[r²SCAN+rVV10] Li₂SiTeO₆ in Pnn2, no. 34: computed band gap = 3.68 eV
[r²SCAN+D3, harmonic] MDH in Pmn2₁, no. 31: lowest optical phonon at Γ (negative if imaginary) by r2SCAN = 162 cm⁻¹, highest phonon at Γ without the LO shift by r2SCAN = 3734 cm⁻¹, lowest phonon among the waves that double the cell (negative if imaginary) by r2SCAN = 114 cm⁻¹, most imaginary phonon (negative, or 0 if there is none) by r2SCAN = 0 cm⁻¹, top of the phonon spectrum by r2SCAN = 3739 cm⁻¹, mean phonon frequency by r2SCAN = 908 cm⁻¹; vs expt.: Mg(OH)2 (brucite, P-3m1): highest zone-centre phonon 3697 cm⁻¹ (powder, FTIR)
[r²SCAN+U] Rb₂VO₃ in C2/m, no. 12: energy of formation = -2.24 eV/atom
[r2SCAN] K₂C₃O₇ in C2, no. 5: computed band gap = 5.60 eV